{"compound": "CaCN2 (calcium cyanamide)", "space_group": "No. 166", "system": "+1.6% biaxial strain in the (0001) plane", "expt.": "unstrained CaCN2 (R-3m): volume 14.54 Å³/atom (diffraction)", "method": "r²SCAN", "volume per atom [Å³ per atom]": 14.9}